Compound, Space group, Case, Method, Remark, Result, lab value
alpha-cristobalite silica, #92, -, PBEsol, -, "mean electronic dielectric constant ε∞ 2.271; n_avg (long-wavelength limit, mean over directions) 1.507; optical anisotropy Δn (ne − no) -0.004", "electronic permittivity = 2.202 (along c), refractive index = 1.487 (low-cristobalite, at 589 nm, 298 K, synthetic, mean index, white light, immersion), size of the birefringence = 0.003 (α-cristobalite, single crystal, average value for the natural mineral)"
PtAs2, C2/c, -, PBEsol, doubtful, "mean electronic dielectric constant ε∞ 24.77; n_avg (long-wavelength limit, mean over directions) 4.977", -
Al4Ca2Se3S5, #1, -, PBEsol, -, "mean electronic dielectric constant ε∞ 5.598; n_avg (long-wavelength limit, mean over directions) 2.366", -
Cs6Au4BrCl, I4/mmm, -, r2SCAN, -, "mean electronic dielectric constant ε∞ 4.122; n_avg (long-wavelength limit, mean over directions) 2.030; optical anisotropy Δn (ne − no) -0.090", -
BiSrKI6, #149, cell parameters taken from KCaBiI6, PBEsol, -, "mean electronic dielectric constant ε∞ 4.220; n_avg (long-wavelength limit, mean over directions) 2.054; optical anisotropy Δn (ne − no) -0.063", -
CdSnO3, R3c, -, PBEsol, doubtful, "mean electronic dielectric constant ε∞ 5.306; n_avg (long-wavelength limit, mean over directions) 2.304", -
Al2Mg2CaN4, #8, -, AK13, -, "mean electronic dielectric constant ε∞ 4.540; n_avg (long-wavelength limit, mean over directions) 2.131", -
Cd2BeS2Te, I-4m2, -, AK13, -, "mean electronic dielectric constant ε∞ 5.457; n_avg (long-wavelength limit, mean over directions) 2.336", -
Li2SnO3, C2/c, -, r2SCAN, -, "mean electronic dielectric constant ε∞ 3.149; n_avg (long-wavelength limit, mean over directions) 1.775", -
CsI2Cl, R-3m, -, PBEsol, -, "mean electronic dielectric constant ε∞ 4.874; n_avg (long-wavelength limit, mean over directions) 2.208", -
Ca3BaO4, #221, -, r2SCAN, -, "mean electronic dielectric constant ε∞ 3.657; n_avg (long-wavelength limit, mean over directions) 1.912; optical anisotropy Δn (ne − no) 0.000", -
CsTaTeO6, P312, -, AK13, -, "mean electronic dielectric constant ε∞ 2.987; n_avg (long-wavelength limit, mean over directions) 1.728; optical anisotropy Δn (ne − no) -0.301", -